Computed values

Q: What does PBE+D3(BJ) give for antifluorite magnesium plumbide (under 6 GPa pressure)?
A: The volume is 23.2 A^3/atom.
Experimentally, Mg2Pb (Fm-3m) at ambient pressure has a volume of 26.38 Å³/atom (293 K, diffraction).